Computed values

When a neutral vacant indium site (site 2 of 3) in GaIn₃N₄ (P3m1) (32-atom supercell, referenced to the pure elements) is calculated with DFT (PBE), the E_f is 5.94 eV. We ran DFT (PBE) on zirconium-site vanadium in Ba₂HfO₆Zr (Fm3̄m) (14.3% V doping) (remark: doubtful: the cell's symmetry or starting geometry may have kept it from a lower structure) and found that its ⟨d⟩ from the doped site to its 6 NNs is 2.009 Å. We ran r2SCAN+D3(BJ) on BNa₃Se₃ (C2/c) and found that its E_form is -0.98 eV atom⁻¹. We ran DFT-LDA on the (0001) surface of 4H-Ge (P63/mmc) (13.4 Å film, hydrogen-capped) and found that its IP is 3.86 eV. When Cd₈S₄Se₃Te (Pm) is calculated with DFT (PBE), the mean bond length at the Cd site for 4-fold coordination is 2.650 Å. We ran DFT (PBEsol) on the (110) surface of Li2AuGa (F-43m) (6.5 Å film) and found that its electron work function is 3.78 eV. When hafnium-site titanium (next to 6 C) in C₃Hf₄N (Pm3̄m) (1 in every 16 substituted) is calculated with r2SCAN meta-GGA, the ΔE_sub is 0.45 eV. We ran DFT-LDA on NbSe₈W₃ (Pmm2) and found that its DOS within ~0.4 eV of EF is 0.257 states/eV per atom. We ran optB88-vdW on GaAsP2Se6 (R3) (remark: doubtful: it includes the strain energy of another functional's geometry) and found that its E_form is -0.11 eV atom⁻¹. We ran MACE-MPA-0 (machine-learned potential) on a neutral molybdenum antisite on the selenium site in 2H-molybdenum(IV) selenide (P6₃/mmc) (24-atom supercell, Mo-rich conditions) (remark: doubtful: it includes the strain energy of another functional's geometry) and found that its E_f is 3.16 eV. We ran HSE06 hybrid DFT on the wolframite-type magnesium wolframate (010) surface (17.3-Å-thick slab) and found that its theoretical bandgap energy is 4.87 eV. Experiment gives bulk MgWO4 (wolframite, monoclinic, P2/c) a band gap of 4.06 eV. When the CHfN₂Ti₂ (110) surface (I4/mmm) (4.4-Å-thick slab) is calculated with DFT (PBEsol), the electron work function is 2.76 eV. We ran PET-MAD-S 1.6 (machine-learned potential) on AsLi₂PSe₄ (P1) and found that its incompressibility is 21 GPa. When tellurium-site antimony (site 4 of 6) in CdMg₂Te₆Zn₃ (P3m1) (16.7% Sb doping) is calculated with DFT-LDA, the theoretical energy gap between occupied and unoccupied states is 0.000 eV. We ran PBE+D3(BJ) on Ce2TeI2 (R-3m) and found that its DOS within ~0.2 eV of EF is 2.586 states/eV per atom, its spin polarization ratio near the Fermi energy is 81.47 % and its largest on-site spin moment is 1.030 Bohr magnetons. We ran PET-OMat-S (machine-learned potential) on a neutral vacant gallium site (site 4 of 4) in AlAs₄Ga₄P (Cm) (30-atom supercell, referenced to the pure elements) and found that its E_f is 3.59 eV. We ran CHGNet 0.3.0 (machine-learned potential) on the platinum digermanide (100) surface (Pnnm) (11.7-Å-thick slab) and found that its surface formation energy is 0.81 J/m2. When a sheet of W3Te5Se is calculated with DFT (PBEsol), the nearest-neighbor distance averaged over all atoms is 2.629 Å, the vertical height h between the lowest and highest atoms is 3.701 Å, the lattice constant a is 5.987 Å, the mean bond length at the Te site for 3-fold coordination is 2.712 Å and the mean bond length at the Se site for 3-fold coordination is 2.525 Å. We ran DFT (PBE) on a (110) film of LiAg2Cd (about 9 Å thick) and found that its electron work function is 3.71 eV. When a sheet of diantimony tritelluride (R3̄m) (2 ML) is calculated with r2SCAN+rVV10, the theoretical bandgap energy is 0.51 eV. Experimentally, bulk Sb2Te3 (rhombohedral, R-3m) has a band gap of 0.3 eV. We ran PBEsol+D3(BJ) on a (110) film of cadmium diarsenate (~11 Å thick, outermost O replaced by S) and found that its CBM depth below vacuum is 4.90 eV. We ran DFT (PBEsol) on a neutral vacant lithium site in orthorhombic lithium magnesium nitride (supercell of 24 atoms) (remark: doubtful: the moment doesn't fit the electron count, so bands are partly filled on this k-mesh) and found that its net spin magnetic moment per cell is 0.862 Bohr magnetons and its largest on-site spin moment is 0.104 Bohr magnetons. We ran HSE06 hybrid DFT on a sheet of S₂Se₂SnZr (Pm) (number of layers: 1) (remark: doubtful) and found that its IP is 6.48 eV. When the Cd₅S₃SeTe (112̄0) surface (R3m) (4.2-Å-thick slab) is calculated with DFT (PBEsol), the CBM depth below vacuum is 3.76 eV.